cesium triiodogermanate (Pm-3m, cubic), with the lattice vectors of CsSnI3 / PBE0 / calculated smallest valence-to-conduction band gap at the same k-point 2.056 eV; vs expt.: unstrained CsGeI3 (R3m): band gap 1.6 eV
rutile tin(IV) oxide, +0.8% (001) biaxial strain / HSE06@PBE / calculated smallest valence-to-conduction band gap at the same k-point 2.768 eV; vs expt.: unstrained SnO2 (P42/mnm): band gap 3.6 eV (300 K, optical)
Ga2AlSb3 (Cm, monoclinic) / PBEsol / calculated smallest valence-to-conduction band gap at the same k-point 0.223 eV
CsGaS2-mC16 (C2/c), +1.2% biaxial strain in the (001) plane / GLLB-SC / calculated smallest valence-to-conduction band gap at the same k-point 5.549 eV
half-Heusler TiPtGe, +1% (111) biaxial strain, out-of-plane dimension fixed / LDA / calculated smallest valence-to-conduction band gap at the same k-point 1.714 eV
In4N3Cl3 (Cm, monoclinic), +1% (001) biaxial strain, out-of-plane dimension fixed / r2SCAN / calculated smallest valence-to-conduction band gap at the same k-point 0.595 eV
ruthenium(IV) sulfide (Pnnm, orthorhombic) / GW (G0W0 from PBE) / calculated smallest valence-to-conduction band gap at the same k-point 1.285 eV; vs expt.: RuS2 (Pa-3): smallest direct gap 1.85 eV
Al3PAsSb (P3m1, trigonal) / PBE0 / calculated smallest valence-to-conduction band gap at the same k-point 1.937 eV
GeSi3O8 (Immm), +6.75% shear strain between [010] and [100] / PBE / calculated smallest valence-to-conduction band gap at the same k-point 3.817 eV
Cu2GaScO4 (P-3m1, trigonal), with the lattice vectors of Cu2GaAlO4 / SCAN / calculated smallest valence-to-conduction band gap at the same k-point 2.200 eV
GaAl2N3 (P-3m1, trigonal), +3.6% (10-10) biaxial strain / GW (G0W0 from PBEsol) / calculated smallest valence-to-conduction band gap at the same k-point 4.732 eV; vs expt.: GaAl2N3 (alloy, P63mc): band gap 4.87 eV (film, optical transmittance and reflectance)
lead-tin yellow type I (Pb2SnO4) (P4_2/mbc, tetragonal), -2.4% (100) biaxial strain / PBEsol0 / calculated smallest valence-to-conduction band gap at the same k-point 3.932 eV
SnGe3Si2N8 (Pm), +0.8% uniaxial strain along [100] / PBE+D3(BJ) / calculated smallest valence-to-conduction band gap at the same k-point 2.329 eV
K2NaGaP2 (Ibam, orthorhombic), +3% strain along [010], no Poisson relaxation / HSE06@PBE / calculated smallest valence-to-conduction band gap at the same k-point 1.833 eV
Ge3Si (Cm) / GFN1-xTB (tight binding) / calculated smallest valence-to-conduction band gap at the same k-point 0.642 eV
ordered CdS0.5Se0.5 (P-4m2, tetragonal), strained +3.6% in shear between [100] and [001] / r2SCAN / calculated smallest valence-to-conduction band gap at the same k-point 1.231 eV